formula, symmetry, method, K0 [GPa], experiment
wurtzite AlAs, -, r²SCAN, 76, AlAs (F-43m): bulk modulus 74 GPa (X-ray diffraction in a diamond anvil cell)
AuCu2Zn, I-4m2, MACE-MPA-0 (machine-learned potential), 126, -
Nb4MnRuIr6, C2/m, PET-OMat-S (machine-learned potential), 246, -
Ti4NiCu, P4/mmm, PBEsol, 145, -
Au2Ag3Cu2, Cmmm, PET-OMAD-S (machine-learned potential), 135, -
Mg2PtPd3, Cmmm, PBEsol, 143, -
MgSc3Pd2, P4/mmm, MACE-MPA-0 (machine-learned potential), 65, -
SnPb5SeS5, Pm, PET-OMat-S (machine-learned potential), 40, -